First-principles data

Q: What does GFN1-xTB (tight binding) give for AgCuCl2 [R-3m] (at 4 GPa)?
A: The calculated band gap is 0.82 eV.

Q: What does r²SCAN give for Ge₃Si₃N₈ [Pm, no. 6] (+1.5% (001) biaxial strain, out-of-plane dimension fixed)?
A: The hole effective mass (harmonic mean over directions) is 1.215 m_0, the E(ε) − E(0) is 7.753 meV atom⁻¹ and the average in-plane stress (tensile positive) is 7.562 GPa.

Task: estimate the GGA-PBE result for Mn₃NiCu₂Al₆ [P2/m, no. 10].
Answer: formation energy -0.33 eV atom⁻¹

Q: What does GGA-PBEsol give for Zr₃Mo₃Si₂ [R32, no. 155] ((0001) biaxial strain, ε = +2%)?
A: The lattice constant a is 7.389 Å, the c-axis lattice parameter is 8.615 Å, the density is 7.554 g/cm³, the average nearest-neighbor distance is 2.617 Å, the shortest Mo–X distance (X in the first shell) is 2.571 Å and the distance from Mo to its farthest first-shell neighbor is 3.204 Å.

Task: estimate the GGA-PBE result for P₂TeO₈ [Pnnm, no. 58] ((001) biaxial strain, ε = +3%).
Answer: distance from O to its farthest first-shell neighbor 1.617 Å and (001) out-of-plane strain -1.150 %

Task: estimate the PET-OMat-S (machine-learned potential) result for tetragonal SrTiO₃ [I4/mcm, no. 140] ((001) biaxial strain, ε = +0.75%) (remark: without LO-TO splitting).
Answer: highest optical phonon frequency at Γ 787 cm⁻¹
When unstrained SrTiO3 (cubic perovskite, Pm-3m) is measured, the highest zone-centre phonon is 544 cm⁻¹ (single crystal, 300 K, infrared ellipsometry).

Task: estimate the r²SCAN result for Ta₂VW₃ [Cmmm, no. 65].
Answer: calculated band gap 0.00 eV

Task: estimate the GGA-PBEsol result for SnTiC₂ [R3̄m, no. 166] (at 3 GPa).
Answer: mean density of states in a window of roughly ±0.2 eV centred on EF 0.209 states/eV per atom and average vF 5.166 10⁵ m/s

Task: estimate the GGA-PBEsol result for Rb₂Co₃S₄ [Fmmm, no. 69].
Answer: V/N 21.2 Å3/atom

Task: estimate the GGA-PBEsol result for SnGeSeTe [R3m, no. 160] (+3% (0001) biaxial strain, out-of-plane dimension fixed).
Answer: E(ε) − E(0) 15.78 meV atom⁻¹ and average in-plane stress (tensile positive) 3.105 GPa

Task: estimate the r²SCAN result for ScVBr6 [P-31m] (on the lattice of ScVCl6).
Answer: mean density of states in a window of roughly ±0.2 eV centred on EF 0.613 states/eV per atom, DOS spin polarization near EF 100 % and maximum spin magnetic moment on a single atom 1.791 μB

Task: estimate the DFT-LDA result for Hg11Ga4P4Cl16 [C2/m] (+1% uniaxial strain along [001]).
Answer: lattice constant a 12.56 Å, cell parameter along the b axis 6.999 Å, c-axis lattice parameter 21.96 Å, density 5.494 g/cm³, average nearest-neighbor distance 2.260 Å and shortest Ga–X distance (X in the first shell) 2.133 Å
Experimentally, Hg11Ga4P4Cl16 (C2/m) has a = 12.762, b = 7.353, c = 22.04 Å (293 K, X-ray diffraction, on the paper's own axes).

Task: estimate the GGA-PBE result for V₅SiBi₂ [I4/mcm, no. 140].
Answer: maximum spin magnetic moment on a single atom 0.000 μB

Task: estimate the HSE06@PBE result for CsO [Immm, no. 71] ((100) biaxial strain, ε = -1%).
Answer: calculated band gap 3.44 eV

Task: estimate the PET-OMat-S+D3(BJ) (machine-learned potential) result for rutile GeO₂ (remark: without LO-TO splitting).
Answer: highest optical phonon frequency at Γ 801 cm⁻¹
Experimentally, it has a highest zone-centre phonon of 870 cm⁻¹ (rutile, single crystal, nonpolarized backscattering Raman).

Task: estimate the PET-OMat-S (machine-learned potential) result for LuRh2InBi [I4mm].
Answer: V/N 24.1 Å3/atom